First-principles data

Q: What does r2SCAN+D3(BJ) give for hcp Ru?
A: The wavenumber of the lowest-lying optical phonon at the Brillouin zone centre (negative if imaginary) is 201.8 cm-1.

Task: estimate the MACE-MPA-0 (machine-learned potential) result for Ca3Li3SbPAs (P-6).
Answer: wavenumber of the lowest-lying optical phonon at the Brillouin zone centre (negative if imaginary) 107.6 cm-1

Task: estimate the MACE-MPA-0+D3(BJ) (machine-learned potential) result for inverse perovskite Ca3SnO ((001)-plane biaxial strain: +1.5%, cell clamped out of plane).
Answer: wavenumber of the lowest-lying optical phonon at the Brillouin zone centre (negative if imaginary) 111.9 cm-1

Q: What does r2SCAN give for hexagonal NiSe (P63/mmc) (at a pressure of 2.5 GPa)?
A: The wavenumber of the lowest-lying optical phonon at the Brillouin zone centre (negative if imaginary) is 108.1 cm-1.

Q: What does PBE give for HfSiGe2 (Pm)?
A: The wavenumber of the lowest-lying optical phonon at the Brillouin zone centre (negative if imaginary) is 34.32 cm-1.

Task: estimate the MACE-MPA-0 (machine-learned potential) result for ordered In1.5Al0.5O3 (Cm).
Answer: wavenumber of the lowest-lying optical phonon at the Brillouin zone centre (negative if imaginary) -83.00 cm-1

Q: What does PBE give for AlB2-type ZrB2 (+3.6% axial strain along [11-20] at fixed cross-section)?
A: The wavenumber of the lowest-lying optical phonon at the Brillouin zone centre (negative if imaginary) is 416.4 cm-1.

Task: estimate the LDA result for ZnTiIr2 (Fm-3m).
Answer: wavenumber of the lowest-lying optical phonon at the Brillouin zone centre (negative if imaginary) 172.4 cm-1

Q: What does PBEsol give for Fe3Si (Pm-3m)?
A: The wavenumber of the lowest-lying optical phonon at the Brillouin zone centre (negative if imaginary) is 212.3 cm-1.

Task: estimate the MACE-MPA-0 (machine-learned potential) result for TiNbO4 (P-421m).
Answer: wavenumber of the lowest-lying optical phonon at the Brillouin zone centre (negative if imaginary) 89.54 cm-1

Q: What does AM05 give for MgSiP2 (P3m1)?
A: The wavenumber of the lowest-lying optical phonon at the Brillouin zone centre (negative if imaginary) is 74.29 cm-1.

Task: estimate the PBE result for ordered SnS1.75Se0.25 (R3m).
Answer: wavenumber of the lowest-lying optical phonon at the Brillouin zone centre (negative if imaginary) 57.45 cm-1

Q: What does PET-OMat-S (machine-learned potential) give for Sc2ZnPb (P4/mmm) (+4.5% uniaxial deformation along [100])?
A: The wavenumber of the lowest-lying optical phonon at the Brillouin zone centre (negative if imaginary) is 78.42 cm-1.

Task: estimate the PBEsol result for Pb3CdSeTe3 (Pmmm) (-2.4% uniaxial strain along [010]).
Answer: wavenumber of the lowest-lying optical phonon at the Brillouin zone centre (negative if imaginary) 22.83 cm-1

Task: estimate the LDA result for ordered Hg0.5Zn0.5S0.5Te0.5 (P3m1).
Answer: wavenumber of the lowest-lying optical phonon at the Brillouin zone centre (negative if imaginary) 30.07 cm-1

Task: estimate the PBE+D3(BJ) result for CuPt-type In0.5Ga0.5As.
Answer: wavenumber of the lowest-lying optical phonon at the Brillouin zone centre (negative if imaginary) 47.31 cm-1

Q: What does PBE give for cubic perovskite SrZrO3?
A: The wavenumber of the lowest-lying optical phonon at the Brillouin zone centre (negative if imaginary) is -74.21 cm-1, the average ε∞ is 4.561, the direction-averaged n(0) is 2.136 and the birefringence Δn (ne − no) is 0.000.

Q: What does PBE give for rutile (TiO2) (-1% uniaxial deformation along [001])?
A: The wavenumber of the lowest-lying optical phonon at the Brillouin zone centre (negative if imaginary) is -58.86 cm-1, the average ε∞ is 7.851 and the direction-averaged n(0) is 2.802.
As measured, unstrained TiO2 (P42/mnm) has an electronic permittivity of 6.34 (average over crystal directions). As measured, unstrained TiO2 (rutile, P42/mnm) has a refractive index of 2.71 (at 500 nm).

Q: What does PBEsol give for Al5As4Sb (I-4m2) (-0.5% biaxial strain in the (001) plane)?
A: The wavenumber of the lowest-lying optical phonon at the Brillouin zone centre (negative if imaginary) is 56.67 cm-1.

Q: What does GFN1-xTB (tight binding) give for In4Al3P7 (R3m)?
A: The wavenumber of the lowest-lying optical phonon at the Brillouin zone centre (negative if imaginary) is 29.38 cm-1.

Task: estimate the r2SCAN result for a sheet of MoSe2.
Answer: wavenumber of the lowest-lying optical phonon at the Brillouin zone centre (negative if imaginary) 166.7 cm-1

Task: estimate the PBEsol result for tetrataenite (FeNi) (-3% uniaxial deformation along [110]).
Answer: wavenumber of the lowest-lying optical phonon at the Brillouin zone centre (negative if imaginary) 201.1 cm-1

Task: estimate the SevenNet-l3i5 (machine-learned potential) result for PbVO2Se (P4/mmm).
Answer: wavenumber of the lowest-lying optical phonon at the Brillouin zone centre (negative if imaginary) -446.1 cm-1

Task: estimate the PBE result for CsBa2AsCl2 (P-6m2) (+1.5% uniaxial deformation along [11-20]).
Answer: wavenumber of the lowest-lying optical phonon at the Brillouin zone centre (negative if imaginary) 22.44 cm-1

Task: estimate the PET-OMat-S (machine-learned potential) result for CsCl-type CoSi ((111) biaxial strain, ε = +2.4%).
Answer: wavenumber of the lowest-lying optical phonon at the Brillouin zone centre (negative if imaginary) 210.5 cm-1

Task: estimate the PET-MAD-S 1.6 (machine-learned potential) result for ordered Cs0.5Rb0.5Cl (P4/mmm).
Answer: wavenumber of the lowest-lying optical phonon at the Brillouin zone centre (negative if imaginary) 46.32 cm-1

Q: What does PBE give for SrCd2As2 (P-3m1)?
A: The wavenumber of the lowest-lying optical phonon at the Brillouin zone centre (negative if imaginary) is 59.07 cm-1.

Task: estimate the SevenNet-0 (machine-learned potential) result for Sn2GePb (P3m1).
Answer: wavenumber of the lowest-lying optical phonon at the Brillouin zone centre (negative if imaginary) 28.80 cm-1

Task: estimate the vdW-DF-cx result for 2H-SnS2 (P-3m1) (+1% biaxial strain in the (0001) plane, other dimensions held).
Answer: wavenumber of the lowest-lying optical phonon at the Brillouin zone centre (negative if imaginary) 197.1 cm-1

Task: estimate the PBEsol result for GaNbO4 (I-4m2).
Answer: wavenumber of the lowest-lying optical phonon at the Brillouin zone centre (negative if imaginary) 127.9 cm-1

Q: What does PBEsol give for Cu2O (R-3m) (+1.2% uniaxial deformation along [1-100])?
A: The wavenumber of the lowest-lying optical phonon at the Brillouin zone centre (negative if imaginary) is 73.61 cm-1.

Task: estimate the PET-MAD-S 1.6 (machine-learned potential) result for Ba3ZnP2S (P4/mmm).
Answer: wavenumber of the lowest-lying optical phonon at the Brillouin zone centre (negative if imaginary) 36.97 cm-1